DFT results

formula, space group, functional, volume [Å³ per atom], experiment
Th(SO4)(TeO3), P21/c, r2SCAN, 15, "volume = 13.85 Å³/atom (100 K, diffraction)"